Simulation summary

mercury indium sulfide in Fd-3m by optB86b-vdW => volume 24 Å³/atom [expt.: volume = 22.57 Å³/atom (diffraction)]
uranium tetraboride in P4/mbm by B3LYP => volume 10 Å³/atom [expt.: volume = 9.97 Å³/atom (diffraction)]
erbium monosilicide in Cmcm by BLYP => volume 22 Å³/atom [expt.: volume = 20.49 Å³/atom (diffraction)]
delafossite silver gallium oxide in R-3m by r²SCAN+D4 => volume 12 Å³/atom [expt.: AgGaO2 (Pna21): volume = 13.59 Å³/atom (293 K, diffraction)]
monoclinic hafnium dioxide in P2_1/c by B3LYP => volume 12 Å³/atom [expt.: volume = 11.53 Å³/atom (diffraction)]
PbVO3Cl in Pnma by vdW-DF-cx => volume 16 Å³/atom
diamond (carbon) by HSE06 => volume 6 Å³/atom [expt.: volume = 5.67 Å³/atom (303 K, diffraction)]
potassium peroxide in Cmce by vdW-DF2 => volume 20 Å³/atom [expt.: volume = 19.10 Å³/atom (diffraction)]
MgNb2O6 in Pbcn by r²SCAN+D4 => volume 11 Å³/atom [expt.: volume = 11.31 Å³/atom (diffraction)]
Sn3MgCs2Se8 in P2_12_12_1 by HSE06+D3 => volume 32 Å³/atom [expt.: volume = 33.29 Å³/atom (293 K, diffraction)]
Au2HfAl in Fm-3m by r²SCANh => volume 18 Å³/atom
Pb2VO8Se2Cl in P2_1 by HSE06 => volume 16 Å³/atom [expt.: volume = 15.75 Å³/atom (293 K, diffraction)]
demicheleite-(I) (bismuth sulfide iodide) in Pnma by HSE06 => volume 33 Å³/atom [expt.: volume = 29.62 Å³/atom (diffraction)]
disodium oxide in Fm-3m by revTPSS => volume 14 Å³/atom [expt.: volume = 14.25 Å³/atom (diffraction)]
In3La in Pm-3m by vdW-DF2 => volume 31 Å³/atom
Fe2Mo3O8 in P63mc by revPBE+D3 (remark: D3 may have made this false) => volume 11 Å³/atom [expt.: volume = 11.20 Å³/atom (diffraction)]